First-principles data

Crystal & Symmetry & Case & Functional & Remark & Result & experiment \\
\hline
Hg$_2$MoO$_3$(SeO$_3$) & Pbcm & - & r²SCAN & - & shear modulus 23 GPa; Young's modulus 61 GPa & - \\
CdPSe$_2$S & C2/m & - & HSE06+D3 & - & calculated band gap 2.37 eV & - \\
Y$_3$PdGe$_3$ & C2/m & - & r²SCAN & - & formation energy -1.01 eV/atom & - \\
zinc-blende AlP & F-43m & (110) surface & r²SCAN & - & adsorption energy of whole H2 in r2SCAN -0.08 eV & - \\
Cu$_2$CdGeTe$_2$Se$_2$ & Fmm2 & - & derived from HSE06, and from the study of doping limits (r²SCAN+rVV10, against HSE06's band edges) & - & span between the two doping limits 0.57 eV & - \\
MgCd$_2$Se$_2$S & Cmc2$_1$ & - & r²SCAN+rVV10 & - & bulk modulus 56 GPa & - \\
H3AsO3 & R3 & - & HSE06 & - & formation energy -1.10 eV/atom & - \\
CaCu$_6$Ga$_6$ & Immm & - & r²SCAN & - & bulk modulus 110 GPa & - \\
pyrophanite (MnTiO$_3$) & - & - & r²SCAN, Reuss's bound at 300 K & - & Reuss bulk modulus at 300 K by r2SCAN 167.4 GPa & bulk modulus 170 GPa \\
(112)-oriented CuCdVO$_4$ surface & Cmcm & - & r²SCAN & - & surface energy 0.71 J/m2 & - \\
MgPd$_6$Pb & P4/mmm & - & r²SCAN & - & formation energy -0.38 eV/atom & - \\
Ca$_6$SnO$_8$ & Fm-3m & - & HSE06 & - & calculated least direct gap 4.94 eV; calculated band gap with spin-orbit coupling 4.92 eV; density 3.75 g/cm³; energy above competing phases 3 meV/atom & - \\
Ga$_2$GeO$_5$ & Pnnm & - & the study of doping limits (r²SCAN, against HSE06's band edges) & - & n-type doping limit below the conduction-band bottom 0.35 eV; p-type doping limit above the valence-band top 2.22 eV & - \\
1T-ZrSe$_2$ & P-3m1 & - & r²SCAN+rVV10 & - & density 5.37 g/cm³; energy above competing phases -129 meV/atom; cohesive energy 5.35 eV/atom & density 5.48 g/cm³ (hexagonal), cohesive energy 5.09 eV per atom (heats of formation) \\
BaGeSi3O9 & P-6c2 & - & r²SCAN & - & density 4.03 g/cm³; energy above competing phases -18 meV/atom; cohesive energy 6.09 eV/atom & - \\
YVO$_4$ & I4$_1$/amd & - & HSE06 & without LO-TO splitting & highest zone-center phonon 938 cm-1 & highest zone-centre phonon 891 cm⁻¹ (powder, FT-Raman) \\
BaGeTeO$_6$ & P312 & - & HSE06 & - & calculated least direct gap 5.29 eV; calculated band gap with spin-orbit coupling 5.13 eV; density 5.47 g/cm³; energy above competing phases -60 meV/atom & - \\
CuNi$_2$O$_4$ & Fd-3m & - & r²SCAN & - & density 6.09 g/cm³; energy above competing phases -15 meV/atom; cohesive energy 4.51 eV/atom; states at Fermi level 0.62 per eV per atom & - \\
Bi$_3$SbTe$_6$ & P2$_1$/m & - & HSE06+D3 & - & volume 32.7 Å³/atom & - \\
SnTeS & P2$_1$/c & - & r²SCAN+rVV10 & - & hole mass in the lightest direction 0.39 mₑ; hole mass in the heaviest direction 6.29 mₑ; distance from the holes' edge to the other spin's 0.00 eV; holes' distance to the next band at their edge 0.31 eV & - \\
Cd$_2$Ge$_2$As$_3$P & C2 & - & r²SCAN & - & bulk modulus 64 GPa & - \\
HgMoO$_4$ & C2/c & - & r²SCAN & no self-trapped carrier was found & electron self-trapping energy 0.00 eV; self-trapping energy of an electron on a metal or metalloid 0.00 eV & - \\
OsGa$_{31}$Sb$_8$As$_{24}$ & Cm & - & r²SCAN+rVV10 & - & calculated band gap 0.07 eV & - \\
HoY$_3$ & P6$_3$/mmc & - & r²SCAN & - & bulk modulus 41 GPa & - \\